crystal, symmetry, system, expt., method, result
CrI2, P21, +1.5% biaxial strain in the (010) plane, "unstrained CrI2 (Cmc21): ordered moment 2.95 μB (for Cr, 8 K, time-of-flight neutron powder diffraction)", PBE+D3(BJ), largest atomic spin magnetic moment 3.624 Bohr magnetons; strain energy 2.194 meV/atom; mean in-plane stress σ_∥ (positive = tensile) 0.769 GPa
CuAsBr4, C2/m, at 1.5 GPa, -, PBE+D3(BJ), lowest zone-centre optic mode frequency (negative when imaginary) -38.25 cm⁻¹
CdCoO3, Pm-3m, -, -, PBEsol, average volume per atom 10.2 A^3/atom
TiBr3, -, "sheet, +1.5% uniaxial strain along a shortest lattice vector", -, r²SCAN, magnetic moment per atom 0.25 μ_B/atom
Ag2 Sb1, P4/nmm, -, -, WC, calculated bandgap 0.00 eV
Cd1 F4 Sr1, P4/mmm, -, -, WC, lowest zone-centre optic mode frequency (negative when imaginary) 112.6 cm⁻¹
Cr1 O4 Ta1, Cmmm, -1% biaxial strain in the (001) plane, -, PBE, largest atomic spin magnetic moment 2.781 Bohr magnetons; strain energy 2.907 meV/atom; mean in-plane stress σ_∥ (positive = tensile) -3.922 GPa
Cd1 S1 Se1 Zn1, Pmm2, at 1 GPa, "Cd0.5Zn0.5S0.5Se0.5 (wurtzite, P63mc): band gap 2.45 eV (film, 300 K, optical transmission)", HSE06@PBE, calculated smallest valence-to-conduction band gap at the same k-point 1.983 eV
Ag2Cu3NiSn2, Amm2, -, -, LAK, D(E) averaged from about 0.2 eV below to about 0.2 eV above E_F 0.371 states/eV per atom
Mo1 Pt1, P-6m2, -1% biaxial strain in the (0001) plane, unstrained Mo1 Pt1 (phase not stated): density 15.7 g/cm³ (approximate), PBEsol, lattice parameter a 2.751 Å; c-axis length 4.514 Å; crystallographic density D_x 16.33 g cm⁻³; avg. NN distance r_NN 2.751 Å; shortest Pt–X distance (X in the first shell) 2.751 Å; longest Pt bond length in the first coordination shell 2.760 Å
FeB-type TiSi, Pnma, -2.4% biaxial strain in the (100) plane, -, PET-OMAD-S (machine-learned potential), strain energy 14.53 meV/atom; mean in-plane stress σ_∥ (positive = tensile) -6.845 GPa
Ag1 Au1 Pb3, C2, "-4.5% uniaxial strain along [001], other dimensions held", -, r²SCAN, avg. NN distance r_NN 2.896 Å; shortest Pb–X distance (X in the first shell) 2.848 Å; longest Pb bond length in the first coordination shell 3.703 Å